Simulation summary

| compound | space group | method | volume [Å³ per atom] | observed |
|---|---|---|---|---|
| trigonal B2AlP2As | P3m1 | PBE | 15.4 | - |
| rhombohedral LN | R3c | AM05 | 10.7 | volume 10.62 Å³/atom (293 K, diffraction) |
| cubic zirconium dioxide | - | r2SCAN+rVV10 | 10.9 | volume 10.99 Å³/atom (diffraction) |
| orthorhombic Ga2PSb | Pmc21 | MACE-MPA-0+D3(BJ) (machine-learned potential) | 24.2 | - |
| monoclinic In2GaAlSb3As | Cm | vdW-DF-C09 | 30.7 | - |
| wurtzite aluminum arsenide | P63mc | r²SCAN | 22.9 | AlAs (F-43m): volume 22.67 Å³/atom (diffraction) |
| monoclinic Hg3O2Cl2 | P21/c | MACE-MPA-0 (machine-learned potential) | 20.9 | volume 19.73 Å³/atom (diffraction) |
| orthorhombic Si4Sn3Ge | Fmm2 | GFN1-xTB (tight binding) | 25.6 | - |
| Be2SeS | P-4m2 | LDA | 15.1 | - |
| tetragonal SrSnP | P4/nmm | PET-MAD-S 1.6 (machine-learned potential) | 28.6 | - |
| hexagonal MgZnSe2 | P63mc | PET-MAD-S 1.6 (machine-learned potential) | 24.5 | - |
| NbOBrI | C2 | MACE-MPA-0+D3(BJ) (machine-learned potential) | 25.8 | - |